| formula | symmetry | system | theory | calculated band gap [eV] | experiment |
|---|---|---|---|---|---|
| cubic LaAlO3 | Pm-3m, #221 | +1.5% biaxial strain in the (001) plane | HSE06@PBE | 4.88 | unstrained LaAlO3 (amorphous): band gap 5.6 eV |
| HgZn4S3Se2 | Cm | +1% biaxial strain in the (0001) plane | HSE06@PBE | 1.15 | - |
| pyrite-type ZnSe2 | - | - | GGA-PBEsol | 0.68 | - |
| Fe6PtNi | P4/mmm, #123 | -2% biaxial strain in the (001) plane | GGA-PBEsol | 0.00 | - |
| Ta3WMo2 | Amm2, #38 | -2.25% uniaxial strain along [010] | GGA-PBE | 0.00 | - |
| MgGeZn2O4 | P-42m, #111 | - | GGA-PBE | 1.11 | - |
| Hf3Co2Si3 | Cmcm, #63 | +2% biaxial strain in the (001) plane, other dimensions held | GGA-PBE | 0.00 | - |
| Li2SnWO6 | P4/m, #83 | - | HSE06@PBE | 3.95 | - |
| Mg10GeBi | C2, #5 | +0.8% biaxial strain in the (001) plane | GGA-PBE | 0.00 | - |
| rutile GeO2 | P42/mnm | at 16 GPa | GW (G0W0 from PBE) | 5.04 | GeO2 (rutile, P42/mnm) at ambient pressure: band gap 4.68 eV (10 K, optical absorption) |
| ordered SnS1.5Se0.5 | - | ultrathin sheet | PBE0@PBE | 2.52 | - |
| Li8SiGeO8 | Amm2, #38 | +1% uniaxial strain along [010] | r2SCAN meta-GGA | 5.06 | - |